DFT results

r2SCAN+rVV10 gives a substitutional platinum atom in fcc Fe (1/27 substitution) a substitution energy of -0.83 eV. PBEsol predicts that YbAu3 (Pmmn) has a volume of 18.9 Å³ per atom. When YbAu3 (Pmmn) is measured, the volume is 18.70 Å³/atom (diffraction). LDA predicts that the (110) surface of Ba2P (Fd-3m) (11.6 Å film) has a calculated band gap of 0.00 eV. r2SCAN predicts that a (111)-oriented L12 TiAl3 surface (t_film = 9.1 Å) has a mean distance to the nearest neighbour of 2.725 Å, a distance between the film's outermost nuclei of 7.198 Å and a shortest distance between two atoms of 2.675 Å. AM05 gives a neutral cerium vacancy defect in CeAl2Ge2 (P-3m1) (30-atom host supercell) (remark: doubtful) a density of states within about 0.4 eV of the Fermi level of 1.654 states/eV per atom, a spin polarisation near the Fermi level of 53.76 % and a net spin moment of the cell of 3.995 μB. HISS gives a (100)-oriented CaMgIn surface (P4/nmm) (t_film = 13.3 Å) (remark: doubtful) a density of states within about 0.2 eV of the Fermi level of 0.390 states/eV per atom. PBEsol gives a (10-10)-oriented MgSc2Hf surface (R-3m) (t_film = 3.7 Å) (remark: doubtful: a label or description may not fit the structure that was computed) a work function of 3.50 eV. SevenNet-0 (machine-learned potential) predicts that a neutral Ag-on-Mo antisite in Nb3Mo3AgAl (R3) (32-atom cell, from the pure elements) has a formation energy of 1.18 eV.